DFT results

compound	symmetry	case	functional	remark	result	experiment
Ca$_4$CoNi$_3$O$_4$	No. 69	-	PBEsol+DMFT	-	largest lasting moment of a d shell in the paramagnet 1.151 μB; largest instantaneous moment of a d shell 1.472 μB	-
Y$_6$Bi$_3$TeSe$_2$	No. 12	(010) face, 12.8 Å slab	PBEsol	-	surface energy 1.03 J/m2	-
Hf$_4$NbS$_{10}$	No. 12	chlorine replacing sulfur (site 3 of 5), substitution level 1/30	rVV10	doubtful: the cell isn't fully relaxed	substitution energy -0.44 eV	-
Cu4In3Sn	Pmm2	Hg substituting for In (site 2 of 3), 1 in 12	r²SCAN+SOC	-	density of states within about 0.4 eV of the Fermi level 0.299 states/eV per atom	-
Mn9Si2Ge	P-3m1	-	vdW-DF-C09	-	net moment 1.49 μB/atom	-
ZrGeO4	P21/c	(010) surface, 4.7 Å film	PBEsol	-	surface energy 1.07 J/m2	-
gamma′-Ni3Al	Pm-3m	(311) surface, 4.2 Å film	vdW-DF2	-	net moment 0.13 μB/atom	-
ordered HfSSe$_{0.25}$Te$_{0.75}$	No. 156	bromine replacing sulfur (site 2 of 4), substitution level 1/12	HSE12s	-	density of states within about 0.4 eV of the Fermi level 0.257 states/eV per atom	-
Na3Li3Zn2NiO6	P31m	-	PBEsol	-	volume 10.8 Å³/atom	-
Al$_6$PAs$_5$	No. 5	-	TASK	-	mean electron mass 0.30 m_e	-
Ba5Ca	P-62m	(10-10) surface, 19.1 Å film	HSE12s	doubtful: the cells may differ in a second way, such as a distortion that only some of them made, so their differences needn't come from the stated change	work function 2.31 eV	-
La4PdZn	P4/mcc	(101) surface, 7.0 Å film	r²SCAN	-	density of states within about 0.2 eV of the Fermi level 1.198 states/eV per atom	-
Al$_3$In$_2$GaP$_4$As$_2$	No. 8	-	MVS	-	calculated band gap 2.10 eV	-
CoIn$_2$	No. 140	-	PBEsol	-	volume 18.3 Å³/atom	CoIn2 (Fddd): volume = 18.46 Å³/atom (diffraction)
ordered Cd$_{0.25}$Hg$_{0.25}$Zn$_{0.5}$Te	No. 8	(010) face, 4.4 Å slab	HSE12	-	calculated smallest direct gap 3.270 eV	-
Pd6Ga6AlCd2	R-3	-	MACE-MPA-0 (machine-learned potential)	-	bulk modulus 92 GPa	-
ZrAuGaSn	No. 47	aluminum replacing gallium, substitution level 1/8	HSE06	-	density of states within about 0.4 eV of the Fermi level 0.349 states/eV per atom	-
Ti$_2$Rh$_3$	-	(001) film, roughly 8 Å in thickness, outermost Rh sites occupied by Ni	r²SCAN	-	density of states within about 0.2 eV of the Fermi level 1.132 states/eV per atom	-
YMoN$_3$	No. 11	(110) face, 11.9 Å slab	mBEEF	-	electron affinity 4.09 eV	-
CaGa$_2$SiN$_4$	No. 121	neutral silicon vacancy defect, 32-atom supercell	DSH	-	calculated widest gap near the Fermi level 2.151 eV; calculated gap between filled and empty levels 2.151 eV; net spin moment of the cell 4 μB; largest spin moment on one atom 0.742 μB	-
Hf$_2$PdAu$_3$	No. 99	(110) face, 4.9 Å slab	r²SCAN+rVV10+SOC	doubtful: it includes the strain energy of another functional's geometry	surface energy 1.73 J/m2	-
Ti3Rh2Au	P4/mmm	-	PBEsol	-	density of states within about 0.4 eV of the Fermi level 1.125 states/eV per atom; spin polarisation near the Fermi level 2.55 %; largest spin moment on one atom 0.355 μB	-
Nb5Si3	P63/mcm	Rh substituting for Si, 1 in 12	r²SCAN	-	density of states within about 0.4 eV of the Fermi level 0.647 states/eV per atom	-
Bi$_2$MoO$_6$	No. 136	vanadium replacing molybdenum, substitution level 1/4	HSE06	doubtful: it includes the strain energy of another functional's geometry	substitution energy 0.70 eV	-